Computed values

PBEsol gives orthorhombic RhWO2S2 in Cmmm a mean atomic volume of 14.0 Å3/atom.
PBEsol gives orthorhombic ordered Sn0.25Ge0.125Si0.625 in Amm2 a mean atomic volume of 23.6 Å3/atom.
r2SCAN predicts that AlSb in F-43m has a mean atomic volume of 29.5 Å3/atom. In the lab, AlSb (F-43m) shows a volume of 28.86 Å³/atom (diffraction).
PBE+D3(BJ) gives monoclinic Nb2W3S5Se5 in Cm a mean atomic volume of 19.1 Å3/atom.
PBE gives cubic SrMgAlTaO6 in F-43m a mean atomic volume of 11.6 Å3/atom.
PET-OMat-S+D3(BJ) (machine-learned potential) predicts that monoclinic Ga6P3Sb2As in C2 has a mean atomic volume of 23.3 Å3/atom.
PBE+D3(BJ) predicts that Ga12TeS5Se6 in P31m has a mean atomic volume of 23.8 Å3/atom.
PBEsol predicts that hexagonal Laves phase ScOs2 has a mean atomic volume of 16.3 Å3/atom.
PET-OMAD-S+D3(BJ) (machine-learned potential) predicts that ScGaN2 in R-3m has a mean atomic volume of 10.1 Å3/atom.
r2SCAN gives B2 CsAu a mean atomic volume of 39.2 Å3/atom. Experiment gives it a volume of 38.71 Å³/atom (diffraction).
GFN1-xTB (tight binding) predicts that monoclinic HfGeSi4N8 in Pm has a mean atomic volume of 12.0 Å3/atom.
PBE predicts that trigonal Zr10CuAuSn6 in P-31m has a mean atomic volume of 21.7 Å3/atom.